DFT results

| crystal | space group | functional | remark | ΔEf [eV/atom] | observed |
|---|---|---|---|---|---|
| MnSe | P63/mmc | HSE | not the ground state; doubtful: it includes the strain energy of another functional's geometry | -0.8 | MnSe (Fm-3m): formation enthalpy -160 kJ/mol, or -0.85 eV/atom (powder, vapour decomposition) |
| FeGe4O4 | Ibam | rev-vdW-DF2 | - | -0.9 | - |
| Ru₂TiTa | P4/mmm, tetragonal | LDA | - | -0.5 | - |
| IrW₃ | Pm3̄n, cubic | r²SCAN | - | 0.0 | - |